According to r²SCAN, CaMg5As4 [P-3m1] has a mean electron effective mass of 0.38 m_e. At the LDA (VWN) level, triclinic HfSnPtSe3S3 [P1, No. 1] shows a calculated band gap of 0.86 eV. According to WC, tetragonal Y2MgAl intermetallic [P4/mmm, No. 123] (with the lattice vectors of Y2ZnAl) has a density of states within about 0.2 eV of the Fermi level of 0.692 states/eV per atom and a mean Fermi velocity of 2.853 10⁵ m/s. At the optB88-vdW level, NaScIn2Cl6 [R3] (remark: doubtful) shows a formation energy of -2.04 eV/atom. At the r²SCAN level, trigonal silver aluminium oxide (AgAlO2) [P3m1, No. 156] shows a volume of 10.7 Å³/atom. Experiment gives AgAlO2 (P63/mmc) a volume of 11.09 Å³/atom (diffraction). According to SCAN+rVV10, rhombohedral magnesium selenide (MgSe) [R3m, No. 160] (+3% [1-100] uniaxial strain, lateral dimensions fixed) has an energy relative to the unstrained cell of 5.301 meV/atom and a uniaxial stress, positive in tension of 2.244 GPa. According to MACE-MPA-0 (machine-learned potential), cubic manganese fluorotitanate (MnTiF6) [Fm-3m, No. 225] (uniaxial strain ∥ [111]: -1%) has a volume of 16.3 Å³/atom. According to r²SCAN, orthorhombic Cd3SeTe2 [Immm, No. 71] has a formation energy of -0.47 eV/atom. According to PET-OMat-S (machine-learned potential), tetragonal copper niobium antimonide CuNb2Sb3 [P-4m2, No. 115] has an elastic constant C44 of 73.38 GPa, a Poisson's ratio (Hill average) of 0.269, a longitudinal speed of sound in a polycrystal of 4.778 km/s, a transverse speed of sound in a polycrystal of 2.687 km/s and an elastic Debye temperature of 327.1 K. At the DD-r2SCANH level, monoclinic CaNbSbO6 [Cm, No. 8] shows a calculated smallest direct gap of 5.848 eV. At the PET-OMat-S (machine-learned potential) level, tetragonal LaAgAl6 intermetallic [P4/mmm, No. 123] shows a bulk modulus of 69 GPa. At the r²SCAN level, tetragonal FeCoNi2 intermetallic [P4/mmm, No. 123] ((001) biaxial strain, ε∥ = +2%, ε⊥ = 0) shows a lowest optical phonon at the zone centre (negative if imaginary) of 186.9 cm⁻¹. According to GGA-PBEsol, GaB2P2Sb [P3m1] has a bulk modulus of 108 GPa. According to optPBE-vdW, monoclinic molybdenum diarsenide (MoAs2) [C2/m, No. 12] (10 GPa) has a volume of 16.5 Å³/atom. When MoAs2 (C2) at ambient pressure is measured, the volume is 16.77 Å³/atom (diffraction). At the PBEsol+DMFT level, tetragonal lanthanum ruthenium nickel phosphide LaRuNiP2 [I-4m2, No. 119] shows a largest lasting moment of a d shell in the paramagnet of 0.159 μB, a largest instantaneous moment of a d shell of 1.465 μB and a mass enhancement of the quasiparticles of 1.187. At the DFT-LDA level, hexagonal tantalum diboride shows a lowest optical phonon at the zone centre (negative if imaginary) of 419.6 cm⁻¹. At the GW (G0W0 from PBEsol) level, B2 CoAl [Pm-3m] (+1.2% shear strain between [110] and [001]) shows a density of states within about 0.2 eV of the Fermi level of 0.412 states/eV per atom and a mean Fermi velocity of 2.523 10⁵ m/s. According to GGA-PBEsol, NiAg8 [I4/mmm] has a bulk modulus of 127 GPa. According to r²SCAN, Te [P3121] (+1% uniaxial strain along [0001]) has a lowest optical phonon at the zone centre (negative if imaginary) of 81.05 cm⁻¹. At the GGA-PBEsol level, rhombohedral magnesium copper selenide MgCu2Se2 [R-3m, No. 166] shows a formation energy of -0.52 eV/atom. At the HSE level, chalcopyrite ZnSnP2 [I-42d] (+1.6% uniaxial strain along [001], other dimensions held) shows a mean distance to the nearest neighbour of 2.442 Å, a shortest distance from Zn to its first shell of neighbours of 2.414 Å and a longest distance from Zn to its first shell of neighbours of 2.414 Å. At the r²SCAN level, trigonal cadmium zinc sulfide CdZnS2 [P3m1, No. 156] shows a volume of 22.4 Å³/atom. At the GGA-PBEsol level, trigonal cadmium(II) selenide (CdSe) [P3121, No. 152] (remark: without LO-TO splitting) shows a highest zone-center phonon frequency of 204 cm-1. At the optPBE-vdW level, MnCoSi2 [P4/mmm] shows a volume of 10.9 Å³/atom.